Simulation summary

We ran EAM (force field) on Al3 Co1 Ni3 (#44) (remark: doubtful: it relaxed to a cell whose proportions differ from the given one's by over 8%) and found that its volume per atom is 13 Å³/atom. When Ag4 Sn1 (#87) is calculated with SevenNet-l3i5 (machine-learned potential), the volume per atom is 19 Å³/atom. When Li1 O3 Sb1 (#167) is calculated with DFT (PBEsol), the volume per atom is 10 Å³/atom. In experiments on Li1 O3 Sb1 (Pnna), the volume is 10.78 Å³/atom (diffraction). When Ag1 Cu2 Sn4 (#166) is calculated with PET-MAD-S 1.6 (machine-learned potential), the volume per atom is 21 Å³/atom. We ran PET-MAD-S 1.6 (machine-learned potential) on Mo2 Nb2 Ta1 W1 (#12) and found that its volume per atom is 17 Å³/atom. We ran DFT (r2SCAN) on La3 N1 P1 Sb1 (#11) and found that its volume per atom is 31 Å³/atom. When ordered Sr2Mg0.5Zn0.5Sb2 (#8) is calculated with DFT (PBEsol), the volume per atom is 32 Å³/atom. When In2AsSb (Pmc21) is calculated with DFT (r2SCAN), the volume per atom is 32 Å³/atom. We ran PET-OMAD-S (machine-learned potential) on As1 Ga6 N1 P4 (#146) and found that its volume per atom is 19 Å³/atom. We ran hybrid DFT (HSE06) on Ga1 Mg2 Rh3 (#123) and found that its volume per atom is 14 Å³/atom. When SrCaCo4Ga2B2 (C2) is calculated with DFT (PBEsol), the volume per atom is 15 Å³/atom. We ran PET-MAD-S 1.6 (machine-learned potential) on Pt5 Rh4 (#139) and found that its volume per atom is 15 Å³/atom.